DFT results

ScTi(BO₃)₂ (space group P-1, No. 2) / HSE06 hybrid DFT / maximum magnetic moment on an individual atom 0.74 Bohr magnetons / saturation magnetization 0.00 T / energy of the lowest non-ferromagnetic order relative to the ferromagnetic state -1 meV per magnetic atom
TbScSe₂ (space group R-3m, No. 166) / isotropic Eliashberg theory in r2SCAN / superconducting critical temperature T_c from the isotropic Eliashberg equations 5.8 K
Ba₂Zn₅O₇ (space group Cmc2₁, No. 36) / r2SCAN meta-GGA / static dielectric constant ε_0 12.3
HgAsP₃ (space group P3m1, No. 156) / DD-RSH-CAM with spin-orbit coupling / calculated energy by which the lowest direct gap exceeds the band gap with the DD-RSH-CAM functional 0.38 eV
HfTa₂O₆ (space group P4₂/mnm, No. 136) / r2SCAN meta-GGA / volume per atom 12.1 A^3/atom
Cs₂CuP (space group Cmcm, No. 63) / r2SCAN meta-GGA / volume per atom 33.0 A^3/atom
SrMg(TeO₃)₂ (space group Pnma, No. 62) / r2SCAN meta-GGA / modulus of elasticity in shear 19 GPa / Young's modulus of elasticity 47 GPa
KMoOCl₂F₃ (space group P-1, No. 2) / rev-vdW-DF2 / volume per atom 19.7 A^3/atom
PbGe₂I₆ (space group R-3, No. 148) / r2SCAN+rVV10 / theoretical density 5.44 g/cc / energy relative to competing phases 7 meV/atom / cohesive energy E_c 2.66 eV/atom
Pd₇Ga₂O₁₀ (space group C2/m, No. 12) / a learned potential, on a structure that the potential relaxed and DFT didn't / MLIP-relaxed volume (no DFT relaxation) 11.57 A^3/atom
TaVC (space group P3m1, No. 156) / r2SCAN meta-GGA / magnetic moment 0.00 μB/atom
Ga₃AsS₃ (space group Cm, No. 8) / DD-RSH-CAM with spin-orbit coupling / calculated energy by which the lowest direct gap exceeds the band gap with the DD-RSH-CAM functional 0.06 eV
VMo (space group Fd-3m, No. 227) / r2SCAN meta-GGA / volume per atom 14.4 A^3/atom
La₆YCd (space group I-42m, No. 121) / r2SCAN meta-GGA / theoretical density 6.24 g/cc / cohesive energy E_c 3.66 eV/atom
BaSrAuAs (space group F-43m), temperature: 300 / r2SCAN+rVV10 / maximum directional lattice thermal conductivity at 300 K from the Boltzmann transport equation with r2SCAN 0.97 W/(m·K) / r2SCAN-BTE orientationally averaged lattice thermal conductivity at 300 K in the isotopically pure limit 0.97 W/(m·K) / fractional four-phonon contribution to the inverse lifetime of heat-carrying phonons at 300 K from Boltzmann transport theory at the r2SCAN level 12.3 % / Λ_50 at 300 K (phonon BTE, r2SCAN) 3.9 nm / κ_L along a at 300 K (BTE, r2SCAN) 0.97 W/(m·K) / r2SCAN lattice thermal conductivity κ_L in the b direction at 300 K from the phonon Boltzmann equation 0.97 W/(m·K)
SmAcBe₂O₅(001) surface (space group C2, No. 5) / r2SCAN meta-GGA (remark: 4f levels left out) / ionization potential (IP) 3.52 eV
CaCo₅O₁₀ (space group C2/c, No. 15) / r2SCAN+U / calculated bandgap energy 1.60 eV
LiCo3Ni4Si14 (space group R3) / r2SCAN meta-GGA / theoretical density 4.97 g/cc / energy relative to competing phases 34 meV/atom / cohesive energy E_c 4.92 eV/atom / total density of states (TDOS) at E_F 0.11 per eV per atom
MnScAsO₆ (space group P312, No. 149) / r2SCAN+U / calculated direct gap E_g^dir 2.94 eV / calculated SOC-corrected band gap 2.74 eV
LuGa₃ (space group P6₃/mmc, No. 194) / phonons alone in r2SCAN, at 300 K / electron MFP at 300 K from r²SCAN 10.4 nm
Ca₂LuTaO₆ (space group P2₁, No. 4), temperature: 300 / Boltzmann equation in PET-MAD, on a structure that the potential relaxed and DFT didn't / direction-averaged lattice thermal conductivity at 300 K from the phonon BTE with a machine-learning interatomic potential 1.70 W/(m·K) / lattice thermal conductivity along the most conductive direction at 300 K from the Boltzmann transport equation with a machine-learned potential 1.84 W/(m·K) / lattice thermal conductivity along the least conductive direction at 300 K (BTE, machine-learned potential) 1.53 W/(m·K) / ratio of κ_L along the most conductive direction to that along the least conductive at 300 K (Boltzmann transport, ML interatomic potential) 1.20 / mean phonon thermal conductivity κ_ph at 300 K for isotopically pure material (Boltzmann transport, machine-learned force field) 1.70 W/(m·K) / mode-averaged relative phonon linewidth ⟨Γ/ω⟩ (MLFF + BTE, 300 K) 5.06 %
Zr3AlSi2N (space group Fd-3m) / r2SCAN meta-GGA / volume per atom 15.6 A^3/atom
β-manganous sulfide (space group F-43m, No. 216) / r2SCAN+rVV10 / maximum magnetic moment on an individual atom 4.09 Bohr magnetons / saturation magnetization 0.00 T / energy of the lowest non-ferromagnetic order relative to the ferromagnetic state -210 meV per magnetic atom; vs observed: ordered moment = 5 μB (β, zinc blende, for Mn)
NaSr2Zr2TaN6 (space group C2/m), temperature: 300, bands: hse06, carriers: electrons, doping: 19 / r2SCAN's bands fitted to HSE06's (with spin-orbit coupling) / E_g of the adopted band structure in HSE06 with spin-orbit interaction 1.52 eV
Pt16Sn15S17 (space group R3) / r2SCAN meta-GGA / modulus of elasticity in shear 65 GPa / Young's modulus of elasticity 166 GPa
Cs3Bi2V3O12 (space group P63) / r2SCAN meta-GGA / calculated direct gap E_g^dir 3.73 eV
Cd₂Zn₃InGa₄As₅S₅ (space group Pmm2, No. 25) / TASK / calculated bandgap energy 1.59 eV
PtSiS (space group Pmn2₁, No. 31) / r2SCAN+rVV10 / volume per atom 16.7 A^3/atom
MnIn (space group P4/mmm) / r2SCAN meta-GGA / modulus of elasticity in shear 41 GPa / Young's modulus of elasticity 105 GPa
LaCu₂Ga₈(116) surface (space group I4/mmm, No. 139) / r2SCAN meta-GGA / work function Φ 4.37 eV
copper chromium disulfide (space group R3m, No. 160) / HSE06 hybrid DFT / calculated bandgap energy 1.53 eV; vs observed: CuCrS2 (R3m): band gap = 0.83 eV (nanostructure, UV-vis-NIR absorption)
NaAlSi₈(CN₂)₆N₈(100) surface (space group P2, No. 3) / r2SCAN meta-GGA (remark: may be polar) / surface energy per unit area 1.38 J/m²